CoPt2Ni5 (I4/mmm), uniaxial strain ∥ [001]: -0.75% by GGA-PBEsol → volume 12 Å³ per atom
Y4CSn2 (I4/mmm) by r²SCAN → volume 26 Å³ per atom
HfMnRhGe (F-43m) by r²SCAN → volume 14 Å³ per atom
NaMnSi2O6 (C2/c), spin-paired calculation by r²SCAN → volume 10 Å³ per atom [experimental value: NaMnSi2O6 (C2/c): volume = 10.60 Å³/atom (diffraction)]
KH2PO3S (Cm) by LAK → volume 14 Å³ per atom [experimental value: volume = 14.40 Å³/atom (293 K, diffraction)]
C3H20Cl2N2O5Pt (P-1), at 1 GPa by rVV10 → volume 9 Å³ per atom [experimental value: C3H20Cl2N2O5Pt (P-1) at ambient pressure: volume = 9.32 Å³/atom (150 K, diffraction)]
AgCu3 (P4/nmm) by EAM (force field) → volume 14 Å³ per atom
Cu7Tl (Fm-3m) by PET-OMAD-S (machine-learned potential) → volume 13 Å³ per atom
CdHg3Te4 (I-42m), -1% biaxial strain in the (100) plane by PET-OMAD-S (machine-learned potential) → volume 34 Å³ per atom
Ti4C3Bi (R-3m) by GFN1-xTB (tight binding) → volume 12 Å³ per atom
ordered Zr0.5Ti0.5S0.5Se1.5 (Pm) by r2SCAN+rVV10 → volume 23 Å³ per atom
RbMgNaTe2 (I-4m2) by TM → volume 34 Å³ per atom